Simulation summary

crystal & space group & case & experiment & functional & remark & result \\
\hline
SrCa5SeTe5 & Cm & - & - & PBEsol & - & cell volume per atom 31.0 Å³/atom \\
(101) Ta2Mo3 surface & P4/mmm & 12.5 Å film & - & r²SCAN+SOC & - & mean density of states in a window of roughly ±0.2 eV centred on EF 0.760 states/eV per atom \\
enargite (Cu3AsS4) & - & Ir_As center, 1 in 4 & - & PBEsol & - & mean density of states in a window of roughly ±0.4 eV centred on EF 0.276 states/eV per atom \\
VCo2Ni & R-3m & - & - & r²SCAN & doubtful & total magnetic moment per atom 0.29 μB per atom \\
(10-10) Hf2V3Fe surface & P6_3/mmc & 13.3 Å film & - & PBEsol & - & surface energy per unit area 2.61 J m-2 \\
(001) rocksalt NdP surface & - & 11.5 Å film & - & PBEsol & - & largest on-site spin moment 3.062 Bohr magnetons \\
CuGaSeTe & I2_12_12_1 & - & CuGaSeTe (I-42d): band gap = 1.4 eV (film, optical transmittance and reflectance) & MGGAC & - & theoretical bandgap 1.15 eV \\
Mo6PtNi & P4/mmm & Nb substituting for Mo (next to 8 Mo and 4 Ni), 1 in 24 & - & HSE06 & - & mean density of states in a window of roughly ±0.4 eV centred on EF 0.693 states/eV per atom \\
(110) Ba5Ca surface & Amm2 & 9.1 Å film & - & r²SCAN & doubtful: the cells may differ in a second way, such as a distortion that only some of them made, so their differences needn't come from the stated change & surface energy per unit area 0.35 J m-2 \\
(10-10) Ti6N2O surface & P-31m & 17.8 Å film & - & r²SCAN+D3(BJ)-ATM & - & mean density of states in a window of roughly ±0.2 eV centred on EF 0.650 states/eV per atom \\
HgGa2S2Se2 & P1 & V_Ga^0 center (site 1 of 2), 35-atom cell, from the pure elements & - & r²SCAN+D4 & doubtful: it includes the strain energy of another functional's geometry & energy of formation 4.72 eV \\
(11-20) Pt2Sn3 surface & R-3c & 10.2 Å film & - & HSE06 & - & theoretical bandgap 0.00 eV \\
V8Cr & I4/mmm & (100) surface, 17.7 Å film & - & HSE03 & - & theoretical bandgap 0.00 eV \\
AuCu2 & P6_3/mmc & Ag_Au center, 25% Ag & - & PBEsol & - & mean density of states in a window of roughly ±0.4 eV centred on EF 0.320 states/eV per atom \\
(110) Nb5Te4 surface & I4/m & 14.5 Å film & - & r²SCAN & - & surface energy per unit area 0.36 J m-2 \\
(11-20) PtFeO2 surface & R-3m & 6.9 Å film & - & HSE06 & - & workfunction 4.22 eV \\